Simulation summary

With r²SCAN+D3(BJ), we obtain for Hf3Se4Te2 in C2/m (-4.5% biaxial strain in the (100) plane, other dimensions held) (remark: without LO-TO splitting) a highest-frequency Γ mode without LO–TO splitting of 229 cm^-1.
Calculations on Ti2NbNi in Cmmm, no. 65 with PBEsol (remark: doubtful: it relaxed to a cell whose proportions differ from the given one's by over 8%) yield a density of states within about 0.4 eV of the Fermi energy of 1.117 states/eV per atom.
Calculations on ordered Mg0.5Zn0.5In2O4 in F-43m, no. 216 with r2SCAN yield a theoretical band-gap energy of 2.23 eV.
Calculations on YHfRuIr in I4/mmm, no. 139 with WC (remark: doubtful: it includes the strain energy of another functional's geometry) yield a formation energy from the elements of -0.73 eV/atom.
With SevenNet-l3i5 (machine-learned potential), we obtain for MgSn2S2Se in Immm, no. 71 (using the MgPb2S2Se cell parameters) a lowest optical phonon frequency at Γ (imaginary shown as negative) of -112.0 cm^-1.
Calculations on RuPtO4 in Cmmm (at 6 GPa) with SevenNet-0 (machine-learned potential) (remark: without LO-TO splitting) yield a highest-frequency Γ mode without LO–TO splitting of 687 cm^-1.
Calculations on Co2PtPdSi2 in P4mm, no. 99 (ε_[110] = +0.75%, uniaxial) with r2SCAN yield an average Poisson strain of -0.206 %.
With r2SCAN, we obtain for Ag2SiTe3 in Cmc2_1, no. 36 a lowest optical phonon frequency at Γ (imaginary shown as negative) of 23.78 cm^-1, a κ_l,avg (300 K) of 0.800 W/m·K and an average κ_L at 300 K (isotopically pure) of 0.805 W/m·K.
With SCAN+rVV10, we obtain for Mo10AlSn in C2/m, no. 12 a formation energy from the elements of 0.06 eV/atom.
Calculations on Mo2SnC in P-6m2, no. 187 with PBEsol (remark: without LO-TO splitting) yield a highest-frequency Γ mode without LO–TO splitting of 595 cm^-1.
Calculations on MoCo2 in Fd-3m with SevenNet-0 (machine-learned potential) yield a G_Hill of 63.72 GPa, a Hill-averaged Young's modulus of 177.0 GPa, an elastic tensor component C11 of 329.9 GPa, an elastic tensor component C12 of 233.4 GPa, an elastic tensor component C44 of 76.78 GPa and a Hill-averaged Poisson ratio of 0.389.
With HSE06+D3, we obtain for TeSe2 in R-3m, no. 166 (ε_[1-100] = +0.5%, uniaxial) a theoretical direct gap E_g,dir of 0.614 eV, an energy difference ΔE with respect to the unstrained lattice of 0.266 meV per atom and a tension-positive uniaxial stress of 0.374 GPa.
Calculations on ordered SrSe0.8Te0.2 in I4/m, no. 87 with r2SCAN yield an atomic volume of 32.2 Å3/atom.
With DD-r²SCANH, we obtain for InGa3Al2P6 in Pmm2, no. 25 a theoretical direct gap E_g,dir of 2.261 eV.
Calculations on Mg3BN3 in P63/mmc (at 12 GPa) with PET-OMat-S (machine-learned potential) yield an atomic volume of 11.5 Å3/atom. In the lab, Mg3BN3 (P63/mmc) at ambient pressure shows a volume of 12.46 Å³/atom (diffraction).
With PET-OMAD-S (machine-learned potential), we obtain for MgPd2Sb in Fm-3m a formation energy from the elements of -0.61 eV/atom.
Calculations on ordered VSe0.25S1.75 in R3m, no. 160 with vdW-DF2 yield a net spin moment of 0.34 Bohr magnetons per atom.
With HSE06, we obtain for Zr3S4Te2 in P3m1, no. 156 (remark: doubtful: it includes the strain energy of another functional's geometry) a formation energy from the elements of -1.50 eV/atom.
Calculations on ordered MgS0.2Se0.8 in Immm, no. 71 with r2SCAN (remark: without LO-TO splitting) yield a highest-frequency Γ mode without LO–TO splitting of 320 cm^-1.
With r²SCAN+D3(BJ)-ATM, we obtain for LaBiInS4Cl in Cm an electron effective mass of 0.49 m_0.
Calculations on Al3N2As in P3m1 with HSE06 (remark: without LO-TO splitting) yield a highest-frequency Γ mode without LO–TO splitting of 715 cm^-1.
With Stillinger-Weber (force field), we obtain for ordered Hg0.5Zn0.5Se0.5S0.5 in Cc, no. 9 (ε_[010] = -1.2%, uniaxial) an atomic volume of 23.8 Å3/atom.
With SevenNet-0 (machine-learned potential), we obtain for TiTaNbIr in F-43m, no. 216 a compression modulus of 238 GPa.
Calculations on tungsten digermanide in I4/mmm, no. 139 (ε_[100] = +1.5%, uniaxial) with r2SCAN yield a lowest optical phonon frequency at Γ (imaginary shown as negative) of 162.0 cm^-1.